When Al2Fe7 (space group P-3m1, No. 164) (+1.2% biaxial strain in the (0001) plane) is calculated with r2SCAN, the volume is 12.3 Å³ per atom.

When ZrCuSn (space group P63mc) (+1% biaxial strain in the (0001) plane) is calculated with PBEsol, the volume is 18.5 Å³ per atom.

When CSSc2 (space group R-3m, No. 166) is calculated with r2SCAN-L, the volume is 15.2 Å³ per atom.

We ran r2SCAN+D3(BJ)-ATM on ordered IrPTe0.75S0.25 (space group R3, No. 146) and found that its volume is 17.7 Å³ per atom.

When hexagonal MnCoGe (space group P63/mmc) is calculated with HSE06, the volume is 13.3 Å³ per atom.

We ran MS0 on CaInLa2S (space group P4/mmm, No. 123) and found that its volume is 32.5 Å³ per atom.

We ran rev-vdW-DF2 on Si2Cl (space group R-3m) and found that its volume is 23.4 Å³ per atom.

We ran LDA on Ta3W2Ti (space group P3m1) and found that its volume is 16.2 Å³ per atom.

We ran SCAN on AlGaLaY (space group Amm2, No. 38) and found that its volume is 26.6 Å³ per atom.

When GaGeSb (space group P-3m1) is calculated with MS1, the volume is 27.0 Å³ per atom.

We ran PBEsol on B4Cr3 (space group Immm, No. 71) and found that its volume is 7.8 Å³ per atom. Experiment gives B4Cr3 (Immm) a volume of 8.20 Å³/atom (diffraction).

We ran rev-vdW-DF2 on Br6F3La2Y (space group C2/m, No. 12) and found that its volume is 30.3 Å³ per atom.

We ran PET-OMAD-S (machine-learned potential) on K2Pd2PtTe4 (space group C2/m, No. 12) and found that its volume is 29.5 Å³ per atom.

When Ge2La2ScZr (space group Immm, No. 71) is calculated with PBEsol, the volume is 24.6 Å³ per atom.

We ran CAM-B3LYP on ordered Sn0.25Si0.375Ge0.375 (space group Cm, No. 8) and found that its volume is 24.3 Å³ per atom.

When Ge2SnTe2Ti (space group P4mm, No. 99) is calculated with HSE06, the volume is 22.2 Å³ per atom.

We ran PET-OMat-S (machine-learned potential) on WMo5Pt2 (space group P-4m2) and found that its volume is 15.7 Å³ per atom.

When rock-salt CaSe (space group Fm-3m) (+0.5% uniaxial strain along [111]) is calculated with r2SCAN, the volume is 26.3 Å³ per atom.

When B2Mn2Pt (space group Cmmm, No. 65) is calculated with mBEEF, the volume is 10.3 Å³ per atom.

When GaNbZn2 (space group P4/mmm, No. 123) (-0.75% uniaxial strain along [100]) is calculated with BEEF-vdW, the volume is 15.5 Å³ per atom.

When MgZnAg2 (space group Fm-3m) is calculated with vdW-DF-cx, the volume is 16.5 Å³ per atom. As measured, it has a volume of 16.78 Å³/atom (diffraction).

We ran CHGNet 0.3.0+D3(BJ) (machine-learned potential) on AuCoNa2O4 (space group Cm, No. 8) (remark: doubtful: it relaxed to a cell whose proportions differ from the given one's by over 8%) and found that its volume is 13.4 Å³ per atom.

When AlCuHf (space group P-6m2, No. 187) is calculated with r2SCAN, the volume is 16.3 Å³ per atom.

When high-pressure clinoenstatite (magnesium metasilicate) (space group C2/c, No. 15) (at 8 GPa) is calculated with HSE06, the volume is 9.6 Å³ per atom. In the lab, MgSiO3 (Pbca) at ambient pressure shows a volume of 10.41 Å³/atom (diffraction).